Crystal & Space group & Case & Functional & Remark & Result & experiment \\
\hline
MgCd2ZnO4 & Pm & - & HSE06@PBE & - & computed min. direct gap 1.998 eV & - \\
cubic platinum dibismuthide & - & - & r2SCAN & - & D(E) averaged from about 0.4 eV below to about 0.4 eV above EF 0.328 states/eV per atom & - \\
TaSbO5 & Cmcm & - & PBEsol & without LO-TO splitting & highest optical phonon frequency at Γ 966 cm-1 & - \\
Na2PO8Cl & P3 & +3% uniaxial strain along [0001] & LAK & - & computed VBM–CBM gap 0.00 eV & - \\
Ga6PAs5 & Cm & - & r2SCAN & - & mean atomic volume 22.3 Å3/atom & - \\
ZrNbTi2Si4 & Cmmm & - & revPBE & - & D(E) averaged from about 0.2 eV below to about 0.2 eV above EF 0.572 states/eV per atom & - \\
Mg3Mn & Pm-3m & - & PET-OMat-S (machine-learned potential) & without LO-TO splitting & highest optical phonon frequency at Γ 278 cm-1 & - \\
Ru2AsSi & Fm-3m & - & SevenNet-l3i5 (machine-learned potential) & - & min. optical phonon freq. at Γ (imag. as negative) 103.0 cm-1 & - \\
ordered Cd0.25Zn0.75Se & P3m1 & - & WC & - & mean atomic volume 23.7 Å3/atom & - \\
HfGeSi2O8 & P3m1 & - & r2SCAN & - & electron band mass 0.67 m_0 & - \\
MoReS4 & Cm & +0.5% biaxial strain in the (100) plane & optB88-vdW & - & computed VBM–CBM gap 0.00 eV & - \\
ordered TaAs0.5P0.5 & P-6m2 & - & MACE-MPA-0 (machine-learned potential) & - & formation energy -0.68 eV per atom & - \\
TaMoS4 & P-6m2 & - & LDA & doubtful: it includes the strain energy of another functional's geometry & formation energy -1.15 eV per atom & - \\
MgSn3 & P63/mmc & on the lattice of ZnSn3 & PBE+D3 & doubtful: the k-mesh, or the interpolation on it, may be too coarse & D(E) averaged from about 0.2 eV below to about 0.2 eV above EF 0.537 states/eV per atom & - \\
Rb2Li2AsBr & R3m & - & PBEsol & doubtful: the gap is so narrow that the bands may be inverted & electron band mass 0.23 m_0 & - \\
AlN (aluminum nitride) & P-6m2 & - & PBEsol & - & mean atomic volume 8.8 Å3/atom & AlN (P63mc): volume = 10.43 Å³/atom (diffraction) \\